La6Sb5S in C2/m, monoclinic by r²SCAN+rVV10 → elastic stiffness constant C44 50.4 GPa, elastic stiffness constant C55 50.8 GPa, elastic stiffness constant C66 36.2 GPa, elastic stiffness constant C15 -19.9 GPa, elastic stiffness constant C25 19.8 GPa, elastic stiffness constant C35 0.2 GPa
SrFeN2 in P-1, triclinic by r2SCAN meta-GGA → elastic stiffness constant C45 -1.5 GPa, elastic stiffness constant C46 -0.1 GPa, elastic stiffness constant C56 6.1 GPa
C6H9ClN2O6S in P21 by r²SCAN+rVV10 → elastic stiffness constant C46 0.3 GPa
MgAg4Sb in C2/m, monoclinic by r2SCAN meta-GGA → elastic stiffness constant C11 106 GPa, elastic stiffness constant C12 63.0 GPa, elastic stiffness constant C13 61.9 GPa, elastic stiffness constant C22 98.5 GPa, elastic stiffness constant C23 58.5 GPa, elastic stiffness constant C33 125 GPa
Ta6W5Ga in Immm, orthorhombic by r2SCAN meta-GGA → elastic stiffness constant C44 97.7 GPa, elastic stiffness constant C55 93.2 GPa, elastic stiffness constant C66 89.7 GPa
La2AgZn6 in Fm-3m by r2SCAN meta-GGA → elastic stiffness constant C11 103 GPa, elastic stiffness constant C12 50.5 GPa, elastic stiffness constant C44 0.0 GPa
In4SnS4 in Pa-3, cubic by r²SCAN+rVV10 → elastic stiffness constant C11 49.5 GPa, elastic stiffness constant C12 24.6 GPa, elastic stiffness constant C44 22.4 GPa
LaAgGe2S6 in C2/c, monoclinic by r2SCAN meta-GGA (remark: elastically unstable) → elastic stiffness constant C44 -8.5 GPa, elastic stiffness constant C55 14.3 GPa, elastic stiffness constant C66 16.2 GPa, elastic stiffness constant C15 3.3 GPa, elastic stiffness constant C25 -6.6 GPa, elastic stiffness constant C35 6.5 GPa
Sc3AsTe2 in C2/c, monoclinic by r2SCAN meta-GGA → elastic stiffness constant C44 55.5 GPa, elastic stiffness constant C55 54.8 GPa, elastic stiffness constant C66 41.7 GPa, elastic stiffness constant C15 -12.1 GPa, elastic stiffness constant C25 17.5 GPa, elastic stiffness constant C35 2.4 GPa
Zn3WN4 in Pmn2_1, orthorhombic by r2SCAN meta-GGA → elastic stiffness constant C11 257 GPa, elastic stiffness constant C12 123 GPa, elastic stiffness constant C13 107 GPa, elastic stiffness constant C22 253 GPa, elastic stiffness constant C23 105 GPa, elastic stiffness constant C33 276 GPa
SmCuSb2 in P4/nmm by r2SCAN meta-GGA → elastic stiffness constant C11 133 GPa, elastic stiffness constant C12 52.7 GPa, elastic stiffness constant C13 58.3 GPa, elastic stiffness constant C33 86.2 GPa, elastic stiffness constant C44 27.5 GPa, elastic stiffness constant C66 52.8 GPa
cubic Laves phase GdAl2 by r2SCAN meta-GGA → elastic stiffness constant C11 177 GPa, elastic stiffness constant C12 33.8 GPa, elastic stiffness constant C44 66.4 GPa [measured: C11 = 169.3 GPa (4 K, measured elastic constants), C12 = 34.92 GPa (4 K, measured elastic constants), C44 = 64.61 GPa (4 K, measured elastic constants)]
C26H22N6 in P-1, triclinic by r²SCAN+rVV10 → elastic stiffness constant C24 -1.2 GPa, elastic stiffness constant C25 0.4 GPa, elastic stiffness constant C26 -3.5 GPa, elastic stiffness constant C34 -5.3 GPa, elastic stiffness constant C35 -3.1 GPa, elastic stiffness constant C36 1.6 GPa
CaSO3 in P21/c by r2SCAN meta-GGA → elastic stiffness constant C46 -6.7 GPa
Y3CuO6 in P-1, triclinic by r2SCAN meta-GGA → elastic stiffness constant C44 64.7 GPa, elastic stiffness constant C55 91.2 GPa, elastic stiffness constant C66 49.8 GPa, elastic stiffness constant C14 4.0 GPa, elastic stiffness constant C15 -7.2 GPa, elastic stiffness constant C16 -8.7 GPa
CoFeP2O7 in P1, triclinic by r²SCAN+U → elastic stiffness constant C24 5.6 GPa, elastic stiffness constant C25 4.5 GPa, elastic stiffness constant C26 24.4 GPa, elastic stiffness constant C34 12.3 GPa, elastic stiffness constant C35 33.8 GPa, elastic stiffness constant C36 12.9 GPa